Calculated properties

Task: estimate the PET-MAD-S 1.6 (machine-learned potential) result for ordered AlP0.4As0.6 (space group Cm, No. 8).
Answer: formation energy from the elements -0.66 eV/atom

Task: estimate the DFT (LDA) result for ordered NiGe0.5Si0.5 (space group P21/m, No. 11).
Answer: density of states within about 0.2 eV of the Fermi energy 0.309 states/eV per atom

Task: estimate the PW91 result for the (100) surface plane of GaPO4 (space group I-4, No. 82) (t_film = 7.4 Å).
Answer: valence band maximum below the vacuum level 8.62 eV

Experimentally, Rh (Fm-3m) has a = 3.8 Å (fcc) and a density of 12.45 g/cm³ (fcc).
Task: estimate the DFT-PBEsol result for Rh (space group Fm-3m, No. 225).
Answer: cell length a 3.791 Å, crystallographic density Dx 12.55 g/cm³, mean nearest-neighbor separation 2.681 Å and mean bond length at the Rh site for 12-fold coordination 2.681 Å

Q: What does DFT-r2SCAN give for AgW3 (space group Fm-3m, No. 225) (remark: doubtful: it includes the strain energy of another functional's geometry)?
A: The formation energy from the elements is 0.73 eV/atom.

Q: What does DFT-PBEsol give for the (010) surface plane of Li2VMoO4 (space group C2/m, No. 12) (t_film = 6.9 Å)?
A: The E_surf is 1.65 J/m^2.

Task: estimate the DFT-PBE result for Ti3Pb (space group P63/mmc).
Answer: density of states within about 0.2 eV of the Fermi energy 1.116 states/eV per atom

Q: What does MACE-MPA-0 (machine-learned potential) give for a neutral Al vacancy (site 2 of 5) in GaAl7N8 (space group Pmm2) (32-atom cell, from the pure elements)?
A: The defect formation energy is 8.32 eV.

Q: What does DFT-PBEsol give for the (010) surface plane of Co3B (space group Pnma, No. 62) (t_film = 9.8 Å)?
A: The mean nearest-neighbor separation is 1.991 Å, the separation of the film's two opposite outermost atomic planes is 8.832 Å and the shortest interatomic distance is 1.955 Å.

Task: estimate the DFT-PBEsol result for Na2MnTa3O8 (space group R3m, No. 160).
Answer: net magnetization 0.16 Bohr magnetons per atom

Task: estimate the DFT-PBE result for the (0001) surface of corundum-type Ti2O3 (space group R-3c) (9.3 Å film).
Answer: density of states within about 0.2 eV of the Fermi energy 1.053 states/eV per atom

Experiment gives SiC (P63mc) a = 3.082, c = 15.118 Å (6H, 298 K).
Q: What does DFT-PBE give for 6H-SiC (space group P63mc, No. 186)?
A: The cell length a is 3.094 Å and the cell length c is 15.18 Å.

Q: What does DFT-PBE give for the (110) surface plane of rock-salt PbSe (space group Fm-3m, No. 225) (t_film = 17.6 Å)?
A: The mean nearest-neighbor separation is 2.920 Å, the separation of the film's two opposite outermost atomic planes is 15.44 Å and the shortest interatomic distance is 2.887 Å.

In the lab, IrSi (Pnma) shows a volume of 13.99 Å³/atom (diffraction).
Q: What does DFT-PBE give for MnP-type IrSi (space group Pnma)?
A: The volume is 14.4 Å^3/atom.

Task: estimate the PBE+D3 result for the (11-20) surface plane of Cu2SnBi (space group P-6m2, No. 187) (t_film = 4.2 Å).
Answer: workfunction 4.41 eV

Task: estimate the DFT-PBE result for the (100) surface of TiAl3-type Pd3In (space group I4/mmm) (6.1 Å film).
Answer: density of states within about 0.2 eV of the Fermi energy 0.737 states/eV per atom